Computed values

Task: estimate the DFT (PBE) result for WTiO₅ (I4mm, #107) (remark: doubtful).
Answer: electron band mass 0.39 m_0

Q: What does PET-OMAD-S (machine-learned potential) give for PdPtTe2 (R3m) (remark: doubtful: it includes the strain energy of another functional's geometry)?
A: The enthalpy of formation is -0.26 eV/atom.

Q: What does PET-OMat-S (machine-learned potential) give for Ti₂SnPb₃O₉ (Pmm2, #25) (+1.2% biaxial strain in the (010) plane)?
A: The atomic volume is 14.8 Å³/atom.

Q: What does DFT (PBE) give for Ba3In2O6 (I4/mmm) (-2.4% biaxial strain in the (100) plane, other dimensions held)?
A: The hole conductivity effective mass (directional harmonic mean) is 0.945 m_0, the strain energy is 12.83 meV per atom and the average in-plane stress (tensile positive) is -5.112 GPa.

Q: What does DFT (PBEsol) give for Hf₂Ba₂P₃Br₃ (P6̄m2, #187) (on the lattice of Ba2Hf2P3Cl3)?
A: The electronic DOS in a window of about ±0.2 eV centered on the Fermi energy is 0.273 states/eV per atom.

Q: What does DFT (PBE) give for PtCrNa₄F₁₂ (R3̄m, #166)?
A: The enthalpy of formation is -2.30 eV/atom.

Q: What does HSE06@PBE give for GeBi₄Te₇ (P3̄m1, #164) (-1.5% uniaxial strain along [1-100])?
A: The theoretical direct band gap is 0.698 eV.
Measurements on unstrained GeBi4Te7 (P-3m1) find a band gap of 0.21 eV (electrical resistivity).

Task: estimate the DFT (PBEsol) result for MoTaO₄ (P2₁/c, #14).
Answer: electronic DOS in a window of about ±0.4 eV centered on the Fermi energy 0.321 states/eV per atom and spin polarization near the Fermi level 25.92 %

Task: estimate the vdW-DF-C09 result for CuGeSb2Te5 (P3m1) (-1.5% uniaxial strain along [1-100], other dimensions held).
Answer: electronic DOS in a window of about ±0.2 eV centered on the Fermi energy 0.444 states/eV per atom

Task: estimate the DFT (PBE) result for TaNb₂VO₈ (P2/m, #10).
Answer: atomic volume 11.6 Å³/atom

Task: estimate the SevenNet-0 (machine-learned potential) result for ordered Fe₃Ge₀.₅Si₀.₅ (P4/mmm, #123) (-1% biaxial strain in the (001) plane).
Answer: strain energy 1.109 meV per atom and average in-plane stress (tensile positive) -1.539 GPa

Task: estimate the PW91 result for WTaS4 (P-3m1) (remark: doubtful: it includes the strain energy of another functional's geometry).
Answer: enthalpy of formation -0.94 eV/atom

Task: estimate the PET-OMAD-S (machine-learned potential) result for LaKAsCl (R3m, #160).
Answer: atomic volume 31.0 Å³/atom

Q: What does DFT (PBEsol) give for Ba3HfTi2O9 (Pmm2) (+0.8% uniaxial strain along [010])?
A: The electron band mass is 0.73 m_0.

Task: estimate the PET-OMAD-S (machine-learned potential) result for ordered Ge₀.₂₅Sn₀.₇₅ (P2/m, #10).
Answer: B0 44 GPa

Q: What does PET-OMat-S (machine-learned potential) give for CoPdCaSb₂ (P4̄m2, #115)?
A: The atomic volume is 22.0 Å³/atom.

Task: estimate the DFT (r2SCAN) result for K₆Si₂O₇ (P2₁/c, #14) (+0.8% uniaxial strain along [010]) (remark: doubtful).
Answer: hole conductivity effective mass (directional harmonic mean) 7.672 m_0

Task: estimate the PET-OMat-S (machine-learned potential) result for NaTl-type CdLi (Fd3̄m, #227).
Answer: atomic volume 19.2 Å³/atom

Task: estimate the CHGNet 0.3.0 (machine-learned potential) result for an atomically thin sheet of WSSe (-1.6% biaxial strain in its plane).
Answer: lowest ω_opt(Γ) (< 0 if imaginary) 155.7 1/cm

Task: estimate the DFT (PBE) result for γ-Ge₃N₄ (Fd3̄m, #227).
Answer: Hill shear modulus 157.7 GPa, VRH Young's modulus 379.1 GPa, c11 346.8 GPa, c12 145.0 GPa and c44 212.7 GPa
When it is measured, the shear modulus is 188 GPa (laser ultrasonics).

Task: estimate the SCAN result for Au₂Rh₂CSe (P4mm, #99) (remark: doubtful).
Answer: electronic DOS in a window of about ±0.2 eV centered on the Fermi energy 0.333 states/eV per atom

Q: What does DFT (PBEsol) give for low-temperature 4H-MnSrO₃ (remark: not the ground state)?
A: The largest single-site spin moment (m_max) is 2.652 μB and the total energy with respect to the P63/mmc structure is -5.29 meV per atom.
Measurements on MnSrO3 (C2221) find an ordered moment of 2.27 μB (4-layer polytype, for Mn, neutron powder diffraction).

Q: What does optB86b-vdW give for ordered Na₀.₅Li₀.₅O (P6₃/mmc, #194) (remark: doubtful)?
A: The hole conductivity effective mass (directional harmonic mean) is 2.291 m_0.

Q: What does DFT (r2SCAN) give for TiCoNiSi6 (P3m1) (+2% uniaxial strain along [11-20])?
A: The theoretical Eg is 0.00 eV.

Task: estimate the DFT (PBEsol) result for Cu4In3ScO8 (P2/m).
Answer: enthalpy of formation -1.49 eV/atom

Q: What does vdW-DF-C09 give for Ni₆Pd₃Fe₂Mn (Pmm2, #25) (+2.4% biaxial strain in the (001) plane, other dimensions held)?
A: The total magnetic moment per atom is 1.20 μB/atom.

Q: What does MACE-MPA-0 (machine-learned potential) give for CuPt-ordered InGaP2 (R3m) (at 1.5 GPa) (remark: without LO-TO splitting)?
A: The ω_max(Γ) is 350 1/cm.
In experiments on InGaP2 (alloy, F-43m) at ambient pressure, the highest zone-centre phonon is 372 cm⁻¹ (infrared transmission).

Q: What does DFT (PBE) give for Ti₅PbBa₄O₁₅ (P4/mmm, #123) (+2.25% biaxial strain in the (001) plane, other dimensions held)?
A: The average nearest-neighbor distance ⟨dNN⟩ is 2.192 Å, the minimum distance from Ba to its nearest neighbors is 2.874 Å and the largest Ba–ligand distance in the first coordination shell is 2.900 Å.

Q: What does DFT (PBE) give for K2LiBiCl6 (P4/mmm)?
A: The enthalpy of formation is -1.64 eV/atom.

Q: What does DFT (PBE) give for ordered AlP₀.₅Sb₀.₅ (P4̄m2, #115)?
A: The B0 is 63 GPa.

Q: What does DFT-LDA give for rock salt TiN (Fm3̄m, #225) (at 12 GPa)?
A: The atomic volume is 8.8 Å³/atom.
In experiments on TiN (Fm-3m) at ambient pressure, the volume is 9.51 Å³/atom (diffraction).

Task: estimate the DFT (PBEsol) result for BaPbHf2O6 (Amm2).
Answer: hole conductivity effective mass (directional harmonic mean) 1.592 m_0